Computed values

crystal  space group  case  measured  functional  result
InN  -  (11-20) biaxial strain, ε = -0.75%  unstrained InN (P63mc): volume 15.39 Å³/atom (diffraction)  MACE-MPA-0 (machine-learned potential)  atomic volume 16 Å^3/atom
In3NPAs  #156  -  -  DFT (PBEsol)  electronic density of states near the Fermi level (within about 0.2 eV) 0.118 states/eV per atom; G_VRH 26.52 GPa; Hill Young's modulus E_H 70.82 GPa; elastic stiffness c11 106.0 GPa; elastic stiffness c12 51.58 GPa; elastic stiffness c13 47.89 GPa
CoAuAg6In4  #8  -  -  PET-OMat-S (machine-learned potential)  G_VRH 18.72 GPa; Hill Young's modulus E_H 51.93 GPa; Poisson's ratio ν_H in the Hill approximation 0.387; longitudinal wave speed c_L in a polycrystal 3.181 km/s; polycrystalline transverse sound velocity 1.367 km/s; Debye temperature from elastic constants 172.9 K
InTe  -  sheet  -  LAK  electron affinity χ 3.9 eV
Y4Cr3O12  #148  -  -  DFT (r2SCAN)  highest spin magnetic moment among all atomic sites 2.130 μB
In3Cu5O4  #8  pressurized to 2.5 GPa  -  DFT (PBE)  atomic volume 16 Å^3/atom
MgSiO3  Cm  at 2.5 GPa  MgSiO3 (Pbca) at ambient pressure: volume 10.42 Å³/atom (diffraction)  DFT (r2SCAN)  atomic volume 10 Å^3/atom
bcc Sb  -  -  Sb (A7, R-3m): shear modulus 20.7 GPa; Sb (R-3m): Young's modulus 80 GPa (293 K)  MACE-MPA-0 (machine-learned potential)  G_VRH 11.74 GPa; Hill Young's modulus E_H 33.21 GPa; energy per atom referenced to the R-3m structure 234.8 meV per atom